First-principles data

At the r2SCAN+rVV10 level, 2H-PbI$_2$ (+3% biaxial strain in the (0001) plane) (remark: without LO-TO splitting) shows a top zone-centre optical mode of 105 cm^-1. As measured, PbI2 (layered hexagonal, P-3m1) has a highest zone-centre phonon of 94.1 cm⁻¹ (film, 300 K, Raman). At the SevenNet-l3i5+D3(BJ) (machine-learned potential) level, LaAgOSe (P3m1) (on the lattice of LaAgOTe) (remark: without LO-TO splitting) shows a top zone-centre optical mode of 248 cm^-1. According to PET-MAD-S 1.6 (machine-learned potential), ordered Cd$_{0.75}$Mg$_{0.25}$Se (P$\bar{4}$3m) (remark: without LO-TO splitting) has a top zone-centre optical mode of 277 cm^-1. According to PBEsol, NaSn$_3$ (Pm$\bar{3}$m) (+1.2% uniaxial strain along [001]) (remark: without LO-TO splitting) has a top zone-centre optical mode of 172 cm^-1. According to PBE+D3, rock-salt NaCl (Fm-3m) (remark: without LO-TO splitting) has a top zone-centre optical mode of 151 cm^-1. In experiments on NaCl (Fm-3m), the highest zone-centre phonon is 164 cm⁻¹ (film, far-infrared transmission). According to PBEsol, HfNbN$_2$ (P$\bar{6}$m2) (+2% uniaxial strain along [11-20]) (remark: without LO-TO splitting) has a top zone-centre optical mode of 644 cm^-1. At the PBE level, Sr$_2$TiSnO$_6$ (I4/m) (on the lattice of Sr2HfSnO6) (remark: without LO-TO splitting) shows a top zone-centre optical mode of 684 cm^-1. According to PBE, cubic SrNbO$_3$ (-1.5% uniaxial strain along [110], other dimensions held) (remark: without LO-TO splitting) has a top zone-centre optical mode of 614 cm^-1. At the PET-OMat-S (machine-learned potential) level, Ti$_2$TaCu$_3$ (P3m1) (remark: without LO-TO splitting) shows a top zone-centre optical mode of 243 cm^-1. At the SevenNet-0 (machine-learned potential) level, a 2D form of CuO (remark: doubtful; without LO-TO splitting) shows a top zone-centre optical mode of 479 cm^-1. At the PBE level, Sc$_2$AgSn (F$\bar{4}$3m) (on the lattice of Li2AgSn) (remark: without LO-TO splitting) shows a top zone-centre optical mode of 230 cm^-1. According to LDA, CePdSn (F-43m) (remark: without LO-TO splitting) has a top zone-centre optical mode of 148 cm^-1. According to PBEsol, B2 NiAl (remark: without LO-TO splitting) has a top zone-centre optical mode of 303 cm^-1. At the GFN1-xTB (tight binding) level, CuPt-ordered InP$_{0.5}$As$_{0.5}$ (remark: without LO-TO splitting) shows a top zone-centre optical mode of 327 cm^-1. At the PET-OMat-S (machine-learned potential) level, RuPdSi$_2$ (Pmn2$_1$) (remark: without LO-TO splitting) shows a top zone-centre optical mode of 421 cm^-1. At the SevenNet-l3i5 (machine-learned potential) level, hcp Zn (+1.5% biaxial strain in the (11-20) plane) (remark: without LO-TO splitting) shows a top zone-centre optical mode of 124 cm^-1. In experiments on unstrained Zn (hcp, P63/mmc), the highest zone-centre phonon is 152 cm⁻¹ (80 K, Γ3+ mode). At the EAM (force field) level, AgW (Pm$\bar{3}$m) (remark: without LO-TO splitting) shows a top zone-centre optical mode of 193 cm^-1. At the PBEsol level, WSiC$_2$ (P6$_3$mc) (remark: without LO-TO splitting) shows a top zone-centre optical mode of 781 cm^-1. At the PBEsol level, LiCuPbN$_2$ (P$\bar{4}$m2) (remark: without LO-TO splitting) shows a top zone-centre optical mode of 476 cm^-1. At the PBEsol level, SiGe (Pmma) (-3% biaxial strain in the (010) plane) (remark: without LO-TO splitting) shows a top zone-centre optical mode of 510 cm^-1. When Si0.5Ge0.5 (diamond-type random alloy, Fd-3m) is measured, the highest zone-centre phonon is 490 cm⁻¹ (film, 300 K, Raman scattering). According to PBEsol, TlBiSe$_2$ (R$\bar{3}$m) (+2% biaxial strain in the (0001) plane, other dimensions held) (remark: without LO-TO splitting) has a top zone-centre optical mode of 138 cm^-1. At the r2SCAN level, LiGaMo$_2$O$_8$ (P$\bar{1}$) (-3.6% biaxial strain in the (010) plane, other dimensions held) (remark: without LO-TO splitting) shows a top zone-centre optical mode of 1011 cm^-1. According to LDA, BC$_2$As (Pmm2) (+2% biaxial strain in the (100) plane) (remark: without LO-TO splitting) has a top zone-centre optical mode of 939 cm^-1. According to PBEsol, Al$_2$CoCu (P4/mmm) (+2.4% uniaxial strain along [110], other dimensions held) (remark: without LO-TO splitting) has a top zone-centre optical mode of 354 cm^-1.